First-principles data

[MS0] AlRh (No. 123), lattice parameters set to AgAl values: computed E_gap = 0.00 eV
[PBE0] In2SbAs (P-4m2) (remark: doubtful: the run may have ended in a false, metastable or unconverged electronic or spin state): computed E_gap = 0.00 eV; vs experiment: InAs0.50Sb0.50 (alloy, zinc blende, F-43m): band gap 0.11 eV (film, 5 K, magneto-infrared transmission)
[HSE12] Br2F4Rb2Te (No. 139): computed E_gap = 3.44 eV
[HSE] As4Ga7P2Sb (No. 160), lattice parameters set to In7P2As4Sb values: computed E_gap = 0.00 eV
[HSEsol] α-SnO (P4/nmm): computed E_gap = 0.32 eV; vs experiment: band gap 0.7 eV
[GGA-PBEsol] MnCu2Sb (Fm-3m): computed E_gap = 0.00 eV
[PBEsol+DMFT] Ga2MnOS3 (No. 1): computed E_gap = 2.79 eV
[evGW0@r2SCAN] F6OsRb (No. 148), lattice parameters set to KOsF6 values: computed E_gap = 6.37 eV
[LDA] Pt2Se6Sn (No. 164), (0001)-plane biaxial strain: +0.5%: computed E_gap = 0.00 eV
[TASK] ordered Mg0.5Hg0.5SiSb2 (No. 82): computed E_gap = 0.88 eV
[HSE] Sc2CH2 (No. 164), (0001)-plane biaxial strain: +1%: computed E_gap = 0.00 eV
[HSE] CuGePS (No. 160), lattice parameters set to CuGePSe values (remark: doubtful): computed E_gap = 0.27 eV